| crystal | symmetry | system | functional | remark | result | experiment |
|---|---|---|---|---|---|---|
| PdAu6Ga | I4/mmm | - | HSE06 | - | volume 17 Å3/atom | - |
| BaCoO2H | P4/mmm | - | sX-LDA | - | maximum local spin moment 2.631 μB | - |
| monoclinic Al₂Ge₂O₇ | C2/c | - | PBEsol | - | electron effective mass 0.38 m_0 | - |
| trigonal CoCu₃C₆N₆ | P3̄1m | - | MS1 | doubtful: it includes the strain energy of another functional's geometry | formation energy per atom 0.3 eV atom⁻¹ | - |
| triclinic C₇H₅NTe₅ | P1̄ | - | HSE06+D3(BJ) | doubtful: the cells may differ in a second way, such as a distortion that only some of them made, so their differences needn't come from the stated change | theoretical direct band gap 0.692 eV; orientationally averaged effective hole mass (harmonic average) 0.778 m_0 | - |
| A15 Nb3Sn | Pm-3n | -3% biaxial strain in the (110) plane, other dimensions held | PBEsol+DMFT | - | theoretical Eg 0.0 eV | unstrained Nb3Sn (A15, Pm-3n): band gap 0 eV (a metal, no gap) |
| orthorhombic TaTi₃C₂Si₂ | Pmm2 | under 9 GPa | PBEsol | - | volume 13 Å3/atom | - |
| tetragonal Zr₂CoIn₈ | P4/mmm | - | rVV10 | doubtful: it includes the strain energy of another functional's geometry | formation energy per atom -0.1 eV atom⁻¹ | - |
| B2 TiRu | Pm-3m | - | MACE-MPA-0 (machine-learned potential) | - | Hill-averaged shear modulus GH 101.9 GPa; E_VRH 266.7 GPa; C11 418.4 GPa; C12 138.4 GPa; C44 82.26 GPa; isotropic Poisson ratio (VRH) 0.308 | - |
| orthorhombic PdSn₃P₄ | Amm2 | - | PBEsol | - | electronic DOS in a window of about ±0.4 eV centered on the Fermi energy 0.285 states/eV per atom; energy relative to the ordered I4̄2m structure 35.26 meV per atom | - |
| tetragonal CsRbPtCl₄Br₂ | I4̄m2 | - | PET-OMat-S (machine-learned potential) | - | C44 6.30 GPa; isotropic Poisson ratio (VRH) 0.222; polycrystalline longitudinal sound velocity 1.965 km/s; polycrystalline shear wave velocity 1.175 km/s; Debye temperature derived from elastic moduli 120.6 K | - |
| orthorhombic Fe₄Pt₃Mn | Pmmm | - | PBEsol | - | volume 13 Å3/atom | - |
| tetragonal CrNbCN | P4/mmm | ε_biax = +1.6% in the (001) plane | SevenNet-l3i5 (machine-learned potential) | - | volume 10 Å3/atom | - |
| orthorhombic C₆H₂F₂N₂O | P2₁2₁2₁ | - | rVV10 | - | bulk modulus K 13 GPa | - |
| orthorhombic Ba₃Al₂Ge₂ | Immm | - | r²SCAN | - | bulk modulus K 36 GPa | - |
| tetragonal Ag₃BiSe₄ | I4̄2m | - | vdW-DF-cx | - | volume 28 Å3/atom | - |
| cubic SrMnAl₃ | Pm3̄m | - | PBEsol+DMFT | - | largest persistent d-electron local moment in the paramagnet 0.097 μB; largest instantaneous d-shell magnetic moment 1.859 μB; ratio of the quasiparticle effective mass to the band mass 1.135 | - |
| monoclinic CdAl₄As₂P₂S | Pm | ε_biax = -0.75% in the (001) plane | HSE06 | - | lattice constant a 6.813 angstrom; b-axis length 3.934 angstrom; c-axis lattice parameter 16.57 angstrom; mass per unit volume 3.505 g/cm^3; mean nearest-neighbor separation 2.381 angstrom; minimum distance from As to its nearest neighbors 2.430 angstrom | - |
| trigonal GaBi₄Se₇ | P3̄m1 | - | r2SCAN+rVV10 | - | electronic DOS in a window of about ±0.4 eV centered on the Fermi energy 0.231 states/eV per atom | - |
| Li2MoF6 | P312 | -1.5% biaxial strain in the (0001) plane | LDA | - | net spin moment 0.2 μ_B/atom | - |
| tetragonal Pb₃MgS₄ | P4/mmm | - | SCAN | - | orientationally averaged effective hole mass (harmonic average) 0.145 m_0 | - |
| tetragonal U₂Pt₂Sn | P4/mbm | shear strain of +3% between the [100] and [001] directions | CHGNet 0.3.0 (machine-learned potential) | - | strain energy per atom 0.645 meV per atom; shear stress component 0.229 GPa | - |
| tetragonal Mn₂IrRu₂PtAl₂ | P4̄m2 | - | r²SCAN | - | volume 14 Å3/atom | - |
| AgCuS | Cmcm | -2% biaxial strain in the (001) plane | PBEsol+D3 | doubtful: it relaxed to a cell whose proportions differ from the given one's by over 8% | theoretical direct band gap 1.024 eV | unstrained AgCuS (room-temperature orthorhombic (beta), Cmc21): band gap 0.9 eV (optical diffuse reflectance) |